Computed values

DFT (LDA) gives SrAl2O4 (space group P21) (-0.5% biaxial strain in the (010) plane) a calculated band gap of 4.16 eV. Experimentally, unstrained SrAl2O4 (P21) has an optical gap of 6.5 eV (onset of fundamental absorption in VUV spectra).
revPBE0 gives PbCO3 (space group Pmmn) (under an applied pressure of 4 GPa) a calculated band gap of 5.67 eV. When PbCO3 (Pnma) at ambient pressure is measured, the band gap is 4.4 eV.
DFT-HSE06 predicts that LiNbFeSn (space group F-43m) (biaxial ε∥ = +1%, (001) plane) has a calculated band gap of 1.19 eV.
DFT-r2SCAN predicts that MnPtCu2 (space group I4/mmm) (UUD spin structure) has a calculated band gap of 0.00 eV.
DFT-r2SCAN gives Pd3In2Sn3 (space group R-3m) a calculated band gap of 0.00 eV.
DFT-HSE06 gives Y3Al3In2N8 (space group P2/m) (using the Y3Sc3In2N8 cell parameters) a calculated band gap of 2.58 eV.
HSE12 gives ZrNi4S4 (space group I-42m) a calculated band gap of 0.00 eV.
GLLB-SC predicts that Ga2TeSe2 (space group P1) (biaxial ε∥ = +1.2%, (001) plane) has a calculated band gap of 2.08 eV.
DFT-HSE06 gives In2Ga2Al2SbN5 (space group C2) a calculated band gap of 0.00 eV.
AM05 gives Ba2AgSbO6 (space group I4/m) (-1.2% strain applied along the [001] axis) a calculated band gap of 0.85 eV.
evGW0@r²SCAN predicts that Mg3BN3 (space group P4/mmm) (+1% strain applied along the [001] axis) has a calculated band gap of 2.07 eV.
DFT-HSE06 predicts that Cu3Ag3Sn2In2 (space group Pm) has a calculated band gap of 0.00 eV.
DFT-HSE06 gives AuSbO2 (space group R-3m) a calculated band gap of 0.81 eV.
DFT-r2SCAN predicts that AlB2N2As (space group P3m1) (remark: doubtful: the gap is so narrow that the bands may be crossed or inverted) has a calculated band gap of 0.13 eV.
DFT-HSE06 predicts that Al3S4 (space group Cmmm) has a calculated band gap of 0.00 eV.
DFT-HSE06 gives RbCuF6 (space group R-3) a calculated band gap of 2.72 eV.
DFT-r2SCAN predicts that HfZr6In (space group Amm2) (+0.8% strain applied along the [001] axis) has a calculated band gap of 0.00 eV.
HISS gives beta-UCdO4 (uniaxial [001] strain of +2.4%, laterally clamped) a calculated band gap of 4.67 eV.
v2-sregTM predicts that AgCSe3 (space group R-3c) has a calculated band gap of 0.00 eV.
DFT-PBEsol predicts that mitrofanovite Pt3Te4 has a calculated band gap of 0.00 eV. Experimentally, it has a band gap of 0 eV (trigonal layered mitrofanovite, metallic, no gap).
AM05 predicts that B2 RhAl (biaxial ε∥ = -0.75%, (001) plane) has a calculated band gap of 0.00 eV.
DFT-HSE06 predicts that BaCaBiF (space group P4/nmm) has a calculated band gap of 1.54 eV.
r²SCANh predicts that Cu2HgSiS4 (space group I-42m) (under an applied pressure of 8 GPa) has a calculated band gap of 1.70 eV.
GW (G₀W₀@r²SCAN) predicts that In2GaAl2P5 (space group I-4m2) has a calculated band gap of 2.29 eV.
DFT-PBEsol gives Au2CoGeS4 (space group Pmn21) (spins ferromagnetic) a calculated band gap of 0.00 eV.
evGW0@PBEsol predicts that MoTe2 (space group P-6m2) (under an applied pressure of 2 GPa) has a calculated band gap of 0.95 eV. In experiments on MoTe2 (phase not stated) at ambient pressure, the band gap is 1.0 eV (layer-type structure).
WC gives WB4 (space group Immm) (under +1.12% shear between [100] and [010]) a calculated band gap of 0.00 eV.
DFT-HSE06 predicts that Cd3Y2O6 (space group R3m) (using the Mg3Y2O6 cell parameters) has a calculated band gap of 2.25 eV.
DFT (LDA) gives In5As4Sb (space group R-3m) a calculated band gap of 0.00 eV.
DFT-HSE06 gives MnFe4Co2Pt (space group I4/mmm) a calculated band gap of 0.00 eV.
HSE06+D3(BJ) gives ordered HfS1.5Te0.5 (space group C2/m) a calculated band gap of 0.45 eV.
DFT-HSE06 predicts that Hf4Si2CP (space group P-3m1) has a calculated band gap of 0.00 eV.